Task: estimate the HSE06 result for Mg2CdZnS4 (P3m1) (P3m1 order with 40% unlike pairs).
Answer: unit cell dimension a 4.006 Å, length of lattice vector c 13.04 Å, calculated density 3.249 g/cm³ and mean nearest-neighbour distance 2.425 Å

Task: estimate the PBEsol result for BaCd2Ge2Li2 (R-3m) (uniaxial strain ∥ [1-100]: +1%).
Answer: unit cell dimension a 4.582 Å, length of lattice vector c 25.77 Å, calculated density 5.581 g/cm³, mean nearest-neighbour distance 2.806 Å, minimum first-shell coordination distance d_min of Cd 2.692 Å and longest Cd–X distance (X = first-shell neighbor) 2.811 Å
As measured, unstrained BaCd2Ge2Li2 (R-3m) has a = 4.593, c = 26.119 Å (single crystal, 200 K, single-crystal X-ray diffraction).

Task: estimate the PBEsol result for Ir3Sn4 (C2/m) (uniaxial strain ∥ [100]: -2.4%).
Answer: unit cell dimension a 12.18 Å, b 4.218 Å, length of lattice vector c 5.557 Å, calculated density 12.70 g/cm³, mean nearest-neighbour distance 2.655 Å and minimum first-shell coordination distance d_min of Sn 2.607 Å

Q: What does HSE06 give for AlFeGa (I4mm)?
A: The unit cell dimension a is 3.001 Å, the length of lattice vector c is 8.304 Å, the calculated density is 6.775 g/cm³, the mean nearest-neighbour distance is 2.474 Å, the minimum first-shell coordination distance d_min of Ga is 2.499 Å and the longest Ga–X distance (X = first-shell neighbor) is 3.001 Å.

Task: estimate the r2SCAN result for Ge7Y3 (Cmmm) ((001) biaxial strain, ε = +3.6%).
Answer: unit cell dimension a 4.150 Å, b 25.91 Å, length of lattice vector c 3.994 Å, calculated density 5.997 g/cm³, mean nearest-neighbour distance 2.856 Å and minimum first-shell coordination distance d_min of Ge 2.595 Å

Q: What does r2SCAN give for AgCo2Ni5 (P2) ((001) biaxial strain, ε = +1.5%)?
A: The unit cell dimension a is 4.365 Å, the b is 5.234 Å, the length of lattice vector c is 4.295 Å, the calculated density is 9.230 g/cm³, the mean nearest-neighbour distance is 2.468 Å and the minimum first-shell coordination distance d_min of Ag is 2.551 Å.

Task: estimate the r2SCAN result for O8ScTa2V (P2) ((001) biaxial strain, ε = +3%).
Answer: unit cell dimension a 4.865 Å, b 5.832 Å, length of lattice vector c 4.961 Å, calculated density 6.911 g/cm³, mean nearest-neighbour distance 1.962 Å and minimum first-shell coordination distance d_min of O 1.907 Å

Task: estimate the r2SCAN result for Ge4Si7Sn (P3m1) ((0001) biaxial strain, ε = +1.5%).
Answer: unit cell dimension a 4.017 Å, length of lattice vector c 19.37 Å, calculated density 3.718 g/cm³, mean nearest-neighbour distance 2.408 Å, minimum first-shell coordination distance d_min of Sn 2.543 Å and longest Sn–X distance (X = first-shell neighbor) 2.598 Å

Task: estimate the PBEsol result for AlNd2Ru2 (Immm) (at a pressure of 5 GPa).
Answer: unit cell dimension a 4.065 Å, b 5.745 Å, length of lattice vector c 8.065 Å, calculated density 9.128 g/cm³, mean nearest-neighbour distance 2.648 Å and average nearest-neighbor distance at the 10-coordinate Ru site 2.822 Å

Q: What does r2SCAN+D3(BJ) give for C28H14Cl2N4 (P-1) ((001) biaxial strain, ε = +1.5%)?
A: The unit cell dimension a is 7.316 Å, the b is 8.114 Å, the length of lattice vector c is 9.715 Å, the calculated density is 1.531 g/cm³, the mean nearest-neighbour distance is 1.201 Å and the minimum first-shell coordination distance d_min of N is 1.170 Å.

Q: What does r2SCAN give for Ge2Si3C2 (R3m) (at 3 GPa)?
A: The unit cell dimension a is 3.408 Å, the length of lattice vector c is 61.01 Å, the calculated density is 4.116 g/cm³, the mean nearest-neighbour distance is 2.034 Å, the minimum first-shell coordination distance d_min of Ge is 1.968 Å and the longest Ge–X distance (X = first-shell neighbor) is 2.353 Å.

Q: What does r2SCAN give for NbNi2Si2Ta (Pmn21)?
A: The unit cell dimension a is 3.669 Å, the b is 6.196 Å, the length of lattice vector c is 7.030 Å, the calculated density is 9.298 g/cm³, the mean nearest-neighbour distance is 2.396 Å and the minimum first-shell coordination distance d_min of Si is 2.278 Å.

Q: What does r2SCAN give for CLa2NNi4Sb2 (C2/m) (uniaxial strain ∥ [010]: -0.75%)?
A: The unit cell dimension a is 12.04 Å, the b is 3.931 Å, the length of lattice vector c is 7.000 Å, the calculated density is 7.841 g/cm³, the mean nearest-neighbour distance is 2.135 Å and the minimum first-shell coordination distance d_min of N is 1.913 Å.

Task: estimate the r2SCAN+D3(BJ) result for C2H9N11O8 (C2/c) (at a pressure of 0.5 GPa).
Answer: unit cell dimension a 11.52 Å, b 8.084 Å, calculated density 1.984 g/cm³, mean nearest-neighbour distance 1.142 Å, minimum first-shell coordination distance d_min of C 1.311 Å and longest C–X distance (X = first-shell neighbor) 1.369 Å
Measurements on C2H9N11O8 (C2/c) find a = 11.682, b = 8.145, c = 13.002 Å (single crystal, 85 K, single-crystal X-ray diffraction, on the paper's own axes).

Q: What does r2SCAN+D3(BJ) give for C9H5F3MoO3 (P1) (at a pressure of 8 GPa)?
A: The unit cell dimension a is 5.768 Å, the b is 5.869 Å, the length of lattice vector c is 6.296 Å, the calculated density is 2.731 g/cm³, the mean nearest-neighbour distance is 1.188 Å and the minimum first-shell coordination distance d_min of H is 1.068 Å.
In experiments on C9H5F3MoO3 (P1), a = 6.453, b = 6.544, c = 6.785 Å (single crystal, 123 K, single-crystal X-ray diffraction, on the paper's own axes).

Task: estimate the r2SCAN result for WMo5Al2 (P-4m2).
Answer: unit cell dimension a 4.940 Å, length of lattice vector c 4.972 Å, calculated density 9.820 g/cm³ and mean nearest-neighbour distance 2.546 Å

Task: estimate the r2SCAN result for CGaTa2 MAX phase (P63/mmc).
Answer: unit cell dimension a 3.110 Å, length of lattice vector c 13.56 Å, calculated density 12.97 g/cm³ and mean nearest-neighbour distance 2.336 Å
Measurements on CGaTa2 (P63/mmc) find a = 3.104, c = 13.57 Å (cell quoted from ICSD 617926) and a density of 13.01 g/cm³ (X-ray diffraction).

Q: What does r2SCAN give for VCrPt6 (P4/mmm) (+0.75% biaxial strain in the (001) plane)?
A: The unit cell dimension a is 5.543 Å, the length of lattice vector c is 3.873 Å, the calculated density is 17.77 g/cm³, the mean nearest-neighbour distance is 2.744 Å, the minimum first-shell coordination distance d_min of Cr is 2.771 Å and the longest Cr–X distance (X = first-shell neighbor) is 2.774 Å.

Task: estimate the r2SCAN result for Cs2AlGaC4O12 (P-1) (-2% uniaxial strain along [100]).
Answer: unit cell dimension a 4.658 Å, b 7.412 Å, length of lattice vector c 8.263 Å, calculated density 3.762 g/cm³, mean nearest-neighbour distance 1.521 Å and minimum first-shell coordination distance d_min of Cs 2.986 Å

Q: What does r2SCAN+D3(BJ) give for C18H10Br2N2O4 (P21/c) (at a pressure of 1 GPa)?
A: The unit cell dimension a is 11.77 Å, the b is 4.770 Å, the length of lattice vector c is 13.92 Å, the calculated density is 2.127 g/cm³, the mean nearest-neighbour distance is 1.211 Å and the ΔV/V0 is -5.894 %.

Task: estimate the PBEsol result for CoFe5Rh2 (I4/mmm) ((001) biaxial strain, ε = -2.25%).
Answer: unit cell dimension a 5.652 Å, length of lattice vector c 5.970 Å, calculated density 9.471 g/cm³, mean nearest-neighbour distance 2.494 Å, minimum first-shell coordination distance d_min of Fe 2.494 Å and longest Fe–X distance (X = first-shell neighbor) 2.494 Å

Task: estimate the r2SCAN result for Lu6O12Ta (R-3) ((0001) biaxial strain, ε = -3%).
Answer: unit cell dimension a 9.340 Å, length of lattice vector c 9.322 Å, calculated density 10.06 g/cm³, mean nearest-neighbour distance 2.067 Å, minimum first-shell coordination distance d_min of Lu 2.116 Å and longest Lu–X distance (X = first-shell neighbor) 2.478 Å

Q: What does PBEsol give for In2Pu (Cmmm) (remark: not the ground state)?
A: The unit cell dimension a is 5.073 Å, the b is 8.818 Å, the length of lattice vector c is 3.151 Å, the calculated density is 11.16 g/cm³, the mean nearest-neighbour distance is 2.999 Å and the minimum first-shell coordination distance d_min of Pu is 3.151 Å.

Q: What does r2SCAN give for Ge2La3Ni2 (Immm)?
A: The unit cell dimension a is 4.318 Å, the b is 4.356 Å, the length of lattice vector c is 17.64 Å, the calculated density is 6.798 g/cm³ and the mean nearest-neighbour distance is 2.679 Å.